Calculated properties

Crystal	Space group	Case	Theory	Mean atomic volume [Å3/atom]	experimental value
AlPO4	P63mc	-	r2SCAN	17.5	AlPO4 (P3221): volume 12.88 Å³/atom (298 K, diffraction)
TcAsP3	P-1	-	r2SCAN	16.7	-
CaSc2O4	Cmcm	-	r2SCAN	11.8	CaSc2O4 (Pnma): volume 11.80 Å³/atom (diffraction)
MgO2H2	Fdd2	-	rVV10	7.6	MgO2H2 (P-3m1): volume 8.15 Å³/atom (diffraction)
Al3RhNi2Th3	P-62m	without spin polarization	r2SCAN	19.7	-
YScFe4B4	P4/mmm	-	r2SCAN	11.2	-
NbAlBe2N4	I-4	-	r2SCAN	9.8	-
V2KOF5	Imma	-	r²SCAN+rVV10	14.7	-
CeScO3	Pnma	-	r2SCAN	13.1	-
Re2Y	Fd-3m	-	r2SCAN	18.6	-
AuEuBaAs	F-43m	-	PBE	29.2	-
InK3P2	Ibam	-	r2SCAN	31.6	-
BeNi2Co2	I4/mmm	-	r2SCAN	9.9	-
CrO2	I-42d	-	r²SCAN+rVV10	15.9	CrO2 (P42/mnm): volume 9.50 Å³/atom (diffraction)
defect chalcopyrite Ga2ZnS4	-	-	PBE	21.6	-
Re2Hg3O8S2	R-3m	-	HSE06	22.9	-
CoRbO2	P212121	-	r²SCAN+U	16.3	-
CuMn2Ge	P4/nmm	-	r²SCAN+rVV10	13.0	-
GeH3AsO6	P1	-	r²SCAN+rVV10	8.8	-
SnO	P63/m	-	PBE	21.6	SnO (P4/nmm): volume 17.48 Å³/atom (diffraction)
Na2TlTaTe4	I-42m	-	HSEsol	32.1	-
CoLaGe	P4/nmm	-	r2SCAN	20.9	volume 20.60 Å³/atom (diffraction)
Na7Co4O12	C2	-	r2SCAN	10.1	-
YK3F6	P21/c	-	PBE	19.5	-